DFT results

In the lab, CrNi8 (alloy, Fm-3m) shows a saturation moment per atom of 0.0415 μB (5 K, SQUID magnetometry).
Q: What does DFT (r2SCAN) give for CrNi₈ [I4/mmm]?
A: The total magnetic moment per atom is 0.81 μ_B/atom.

Task: estimate the DFT (r2SCAN) result for Ca4CrN4 [Pnma].
Answer: m_h* along b 0.86 mₑ, hole effective mass along [001] 5.7 mₑ and effective mass of holes in the a direction 14 mₑ

Task: estimate the DFT (r2SCAN) result for Laves phase Cu₃Mg₂Si.
Answer: average Mg Bader charge 1.59 e, average Cu Bader charge -0.77 e and average Si Bader charge -0.88 e

Task: estimate the r²SCAN+rVV10 result for O₈Pt₃Rb₈ [C2/m].
Answer: cohesive energy with SOC 3.57 eV atom⁻¹

Task: estimate the DFT (r2SCAN) result for Y3ScPt12 [P4/mmm].
Answer: imaginary part of the interband dielectric function at 0.5 eV 18, imaginary part of the interband dielectric function at 0.75 eV 17, imaginary part of the interband dielectric function at 1 eV 14, imaginary part of the interband dielectric function at 1.25 eV 23, imaginary part of the interband dielectric function at 1.5 eV 18 and imaginary part of the interband dielectric function at 2 eV 24

Q: What does DFT (r2SCAN) give for BiIrNiO₆ [P4₂nm]?
A: The ⟨μ_spin(Ni)⟩ including induced moments is 1.95 Bohr magnetons and the ⟨μ_spin(Ir)⟩ including induced moments is 1.69 Bohr magnetons.

Q: What does hybrid DFT (HSE06) give for Na₃TbTe₆Tm₂ [C2/m] (remark: 4f levels left out)?
A: The calculated smallest direct band-gap energy E_g,dir is 2.50 eV, the calculated band gap including spin-orbit coupling is 1.50 eV and the calculated SOC-corrected minimum direct gap is 2.36 eV.

Q: What does DFT (r2SCAN) give for NbNiV [Imma]?
A: The mean Nb Bader volume is 15.7 Å3, the mean V Bader volume is 11.7 Å3 and the mean Ni Bader volume is 14.3 Å3.